Simulation summary

crystal & symmetry & system & theory & remark & highest Γ-point phonon frequency [1/cm] & experimental value \\
\hline
LiPSe$_2$ & C2/m, monoclinic & - & DFT-PBE & without LO-TO splitting & 384 & - \\
HgZnSSe & R3m & - & Stillinger-Weber (force field) & without LO-TO splitting & 409 & - \\
TaNbS$_8$ & P422, tetragonal & - & PET-OMat-S (machine-learned potential) & without LO-TO splitting & 386 & - \\
MoIrSiGe & Pmm2, orthorhombic & - & PET-OMat-S (machine-learned potential) & without LO-TO splitting & 337 & - \\
Sr$_2$HfSnO$_6$ & Fm$\bar{3}$m, cubic & - & DFT-PBEsol & without LO-TO splitting & 841 & - \\
Pd$_4$Ni$_4$Ge$_3$Si$_5$ & Pm, monoclinic & - & MACE-MPA-0 (machine-learned potential) & without LO-TO splitting & 353 & - \\
diamond cubic elemental silicon & - & - & DFT-PBE & without LO-TO splitting & 500 & highest zone-centre phonon 519.5 cm⁻¹ (diamond, Raman) \\
HfZrNb2Si8 & Imm2 & - & MACE-MPA-0 (machine-learned potential) & without LO-TO splitting & 397 & - \\
lithium hexafluoroaurate & R$\bar{3}$, rhombohedral & - & DFT-r2SCAN & without LO-TO splitting & 627 & - \\
FeNi$_7$ & Cmmm, orthorhombic & - & EAM (force field) & without LO-TO splitting & 318 & - \\
Si3Ge7 & Cm & - & PET-MAD-S 1.6 (machine-learned potential) & without LO-TO splitting & 469 & - \\
Li$_3$Au & Fm$\bar{3}$m, cubic & - & DFT-PBEsol & without LO-TO splitting & 376 & - \\
AlGaN$_2$ & P4/mmm, tetragonal & [110] axis strained uniaxially by -0.5% & DFT-r2SCAN & without LO-TO splitting & 672 & - \\
aluminium nitride & Fm$\bar{3}$m, cubic & (001) plane strained biaxially by -2% & PET-MAD-S 1.6+D3(BJ) (machine-learned potential) & without LO-TO splitting & 554 & AlN (F-43m): highest zone-centre phonon 646 cm⁻¹ (film, infrared spectroscopic ellipsometry) \\
Ag$_3$AuCu$_2$Sn$_2$ & Amm2, orthorhombic & - & PET-OMat-S (machine-learned potential) & without LO-TO splitting & 165 & - \\
BaAl$_2$HfO$_6$ & R32, rhombohedral & - & MACE-MPA-0 (machine-learned potential) & without LO-TO splitting & 739 & - \\
RbLiTa$_2$O$_6$ & Fm$\bar{3}$m, cubic & - & DFT-PBEsol & without LO-TO splitting & 929 & - \\
BN & F-43m & - & DFT-PBE & without LO-TO splitting & 1026 & highest zone-centre phonon 1056 cm⁻¹ (zinc blende (cubic), Raman scattering) \\
Na$_2$HCl & R$\bar{3}$m, rhombohedral & (10$\bar{1}$0) plane strained biaxially by +1% & PBEsol+D3(BJ) & without LO-TO splitting & 691 & - \\
AuInCl4 & C2/m & - & PET-OMAD-S+D3(BJ) (machine-learned potential) & without LO-TO splitting & 276 & - \\
CdIn2GeO6 & P-6m2 & - & SevenNet-l3i5 (machine-learned potential) & without LO-TO splitting & 713 & - \\
Ba2PCl & R-3m & +1.5% biaxial strain in the (10-10) plane & DFT-PBEsol & without LO-TO splitting & 222 & - \\
barium aluminum tantalate & Fm$\bar{3}$m, cubic & - & AM05 & without LO-TO splitting & 776 & - \\
B2 TiRu & - & - & DFT-PBE & without LO-TO splitting & 217 & - \\